Calculations on a sheet of PbSnO2 in P4mm (1 layer) with HSE yield a theoretical band gap of 3.29 eV.
With r2SCAN+rVV10, we obtain for a (11-20)-oriented film of LiGaS2 (about 8 Å thick (on the ordered crystal's own axes)) a theoretical band gap of 2.57 eV.
Calculations on the (10-10) face of CdS in P63/mmc (6.6 Å film) with DFT-LDA yield a theoretical band gap of 0.81 eV. When bulk CdS (wurtzite, P63mc) is measured, the band gap is 2.42 eV (at Γ).
Calculations on Ti2GeO6 in C222 with HSE yield a theoretical band gap of 5.44 eV.
With PBE+D3(BJ), we obtain for SnGeSi2O8 in C2 a theoretical band gap of 2.93 eV.
Calculations on MgZnSe2 in R3m with HSE06+D3(BJ)-ATM yield a theoretical band gap of 2.76 eV.
With HSE06@PBE, we obtain for alpha-SnSe a theoretical band gap of 1.07 eV. Measurements on SnSe (Pnma) find a band gap of 0.89 eV (orthorhombic (GeS-type, Pnma), single crystal, 300 K, optical absorption).
With GGA-PBE, we obtain for the (100) face of HfTiO4 in C2/m (15.1 Å film) a theoretical band gap of 2.20 eV. When HfTiO4 (orthorhombic, Pbcn) is measured, the optical gap is 3.42 eV (film, annealed, indirect allowed transition, XPS Hf:Ti 0.38:0.62, optical absorption).
With GGA-PBE, we obtain for YScIn2N4 in C2/m a theoretical band gap of 1.68 eV.
With GGA-PBE, we obtain for NaInTe2 in I4/mcm a theoretical band gap of 0.59 eV.
Calculations on hexagonal LaCl3 with B3LYP yield a theoretical band gap of 6.08 eV. Experiment gives it a band gap of 7.0 eV.
Calculations on tungstenite (WS2) in P63/mmc with HSE06@PBE yield a theoretical band gap of 1.47 eV. Measurements on WS2 (P63/mmc) find a band gap of 1.4 eV (2H, bulk, indirect).